{"formula": "ilmenite MgTiO3", "case": "gap: own", "xc": "MPB, on r2SCAN", "shortest wavelength at which a waveguide's dispersion is anomalous [nm]": 726}
{"formula": "monoclinic ThSbN", "sg": "#12", "xc": "r2SCAN+rVV10", "formation energy [eV/atom]": -1.49}
{"formula": "tetragonal CaAu3Si", "sg": "#129", "xc": "DFT-r2SCAN", "shear modulus [GPa]": 23, "Young's modulus [GPa]": 65}
{"formula": "orthorhombic Cd2ZnTe2Se", "sg": "#36", "xc": "DFT-HSE06", "lattice thermal conductivity along a at 300 K by the Boltzmann equation in HSE06 [W/(m K)]": 3.97, "lattice thermal conductivity along b at 300 K by the Boltzmann equation in HSE06 [W/(m K)]": 4.16, "lattice thermal conductivity along c at 300 K by the Boltzmann equation in HSE06 [W/(m K)]": 4.51, "free path beyond which half of the heat is carried at 300 K by the Boltzmann equation in HSE06 [nm]": 147.4, "mean lattice thermal conductivity with one isotope of each element at 300 K by the Boltzmann equation in HSE06 [W/(m K)]": 4.27, "share of the heat-carrying phonons' scattering that is by four-phonon collisions at 300 K by the Boltzmann equation in HSE06 [%]": 16.1}
{"formula": "orthorhombic TbFeB", "sg": "#62", "xc": "DFT-r2SCAN", "formation energy [eV/atom]": -0.19}
{"formula": "rhombohedral MgCN2", "sg": "#166", "xc": "derived from AMSET without the carriers' screening of phonons (r2SCAN's bands fitted to HSE06's, with spin-orbit coupling), and from the phonons' Boltzmann equation (r2SCAN)", "peak figure of merit with electrons at 600 K for the lattice scaled from 300 K": 0.0314}
{"formula": "rhombohedral NaInSe2", "sg": "#166", "xc": "ensemble Monte Carlo (on r2SCAN's valleys corrected by HSE06)", "maximum drift velocity of electrons [10⁷ cm/s]": 0.94, "field at which electrons reach 90% of their maximum velocity [kV/cm]": 100, "electron mobility along the field by Monte Carlo [cm²/(V s)]": 100, "mean energy of electrons at 100 kV/cm [eV]": 0.122, "mean velocity of electrons over their first 50 nm at 100 kV/cm [10⁷ cm/s]": 0.81, "drift velocity of electrons at 100 kV/cm [10⁷ cm/s]": 0.84}
{"formula": "orthorhombic OsP4", "sg": "#20", "xc": "DFT-HSE06", "computed least direct gap [eV]": 1.78, "measured": "OsP4 (h, triclinic, P-1): band gap 0.6 eV (powder, 450 to 500 K, thermal gap, twice the resistivity activation energy, resistivity vs temperature)"}
{"formula": "Sm3MnAlS7", "sg": "P63", "xc": "DFT-r2SCAN", "remark": "4f moments left out", "net magnetic moment [μB/atom]": 0.00}
{"formula": "orthorhombic CaMg4Ir", "sg": "#51", "xc": "r2SCAN, from the optical spectrum", "plasma energy of the free electrons [eV]": 3.90}
{"formula": "orthorhombic ordered In0.5Ga0.5O", "sg": "#61", "xc": "DFT-r2SCAN", "volume [Å³/atom]": 14.9}
{"formula": "Ce2OS2", "sg": "P21/c", "xc": "DFT-r2SCAN", "density [g/cm³]": 5.45, "energy above competing phases [meV/atom]": -9, "cohesive energy [eV/atom]": 6.25}
{"formula": "marcasite FeTe2", "sg": "#58", "case": "(101) surface, NSP calculation", "xc": "DFT-r2SCAN", "ionization energy [eV]": 4.68}
{"formula": "monoclinic CuPdS2", "sg": "#12", "xc": "DFT-r2SCAN", "formation energy [eV/atom]": -0.23}
{"formula": "GdScO3", "sg": "Pnma", "xc": "DFT-HSE06", "mean linear thermal expansion at 300 K in the full quasi-harmonic approximation by HSE06 [10⁻⁶/K]": 8.0, "share of the positive part of the expansion at 300 K that modes with a negative Grüneisen parameter cancel, by HSE06 [%]": 0.00, "measured": "linear thermal expansion coefficient 10.9 10⁻⁶/K (orthorhombic perovskite, single crystal)"}
{"formula": "monoclinic CoPdAs4", "sg": "#10", "xc": "DFT-r2SCAN", "formation energy [eV/atom]": -0.30}
{"formula": "orthorhombic Ti2Ge3", "sg": "#64", "case": "(101) surface", "xc": "DFT-r2SCAN", "surface energy [J/m2]": 1.25}
{"formula": "orthorhombic ordered PbZr0.4Ti0.6O3", "sg": "#25", "xc": "DFT-r2SCAN", "density [g/cm³]": 7.76, "energy above competing phases [meV/atom]": 27, "cohesive energy [eV/atom]": 5.88}
{"formula": "rhombohedral Ba2Zr7O16", "sg": "#148", "xc": "DFT-r2SCAN", "lattice thermal conductivity along a at 300 K by the Boltzmann equation in r2SCAN [W/(m K)]": 4.46, "lattice thermal conductivity along b at 300 K by the Boltzmann equation in r2SCAN [W/(m K)]": 4.46, "lattice thermal conductivity along c at 300 K by the Boltzmann equation in r2SCAN [W/(m K)]": 5.94, "free path beyond which half of the heat is carried at 300 K by the Boltzmann equation in r2SCAN [nm]": 35.7, "mean lattice thermal conductivity with one isotope of each element at 300 K by the Boltzmann equation in r2SCAN [W/(m K)]": 4.97, "share of the heat-carrying phonons' scattering that is by four-phonon collisions at 300 K by the Boltzmann equation in r2SCAN [%]": 4.0}
{"formula": "orthorhombic InI2", "sg": "#52", "xc": "r2SCANh", "volume [Å³/atom]": 44.8, "measured": "volume 42.98 Å³/atom (diffraction)"}
{"formula": "orthorhombic PbReO4Cl", "sg": "#31", "xc": "r2SCAN+rVV10", "formation energy [eV/atom]": -1.71}
{"formula": "Hf4C3", "sg": "R-3m", "xc": "DFT-r2SCAN", "shear modulus [GPa]": 95, "Young's modulus [GPa]": 243}
{"formula": "tetragonal Cr8Re", "sg": "#139", "case": "(210) surface", "xc": "DFT-r2SCAN", "surface energy [J/m2]": 2.85}
{"formula": "tetragonal Li2GaBS4", "sg": "#82", "xc": "r2SCAN+rVV10", "net magnetic moment [μB/atom]": 0.00}